First-principles data

Experiment gives CO2 (Pa-3) at ambient pressure a volume of 14.82 Å³/atom (150 K, diffraction). Calculations on carbon dioxide (No. 205) (P = 3 GPa) with rVV10 yield a mean atomic volume of 11.8 Å^3/atom.

With r²SCAN+rVV10+SOC, we obtain for In2Te2ClBr (No. 8) a mean atomic volume of 34.1 Å^3/atom.

With DFT (PBEsol), we obtain for Au5Cd (P-62m) a mean atomic volume of 17.5 Å^3/atom.

With r2SCAN meta-GGA, we obtain for Cu4Ag5 (No. 139) a mean atomic volume of 14.8 Å^3/atom.

Calculations on Pb2SnS3 (Pmmn) with AM05 (remark: doubtful) yield a mean atomic volume of 25.7 Å^3/atom.

Calculations on La3Mg4Lu (No. 123) ((001)-plane biaxial strain: +0.75%) with r²SCAN+D4 yield a mean atomic volume of 29.8 Å^3/atom.

Calculations on VRuCo2 (No. 123) with PET-OMat-S (machine-learned potential) yield a mean atomic volume of 11.8 Å^3/atom.

Calculations on V2Sn3S6Se4 (No. 156) with rev-vdW-DF2 yield a mean atomic volume of 22.1 Å^3/atom.

With r²SCAN-L, we obtain for SrCaPt6In4 (No. 191) a mean atomic volume of 21.1 Å^3/atom.

Calculations on Pb4CdS2Se3 (No. 166) with HSE12s+SOC yield a mean atomic volume of 26.7 Å^3/atom.

With SevenNet-l3i5 (machine-learned potential), we obtain for LiAgHgSiSe4 (Pc) a mean atomic volume of 26.0 Å^3/atom.

With SevenNet-l3i5 (machine-learned potential), we obtain for Ti2AlC MAX phase ((10-10)-plane biaxial strain: +3%) a mean atomic volume of 14.5 Å^3/atom.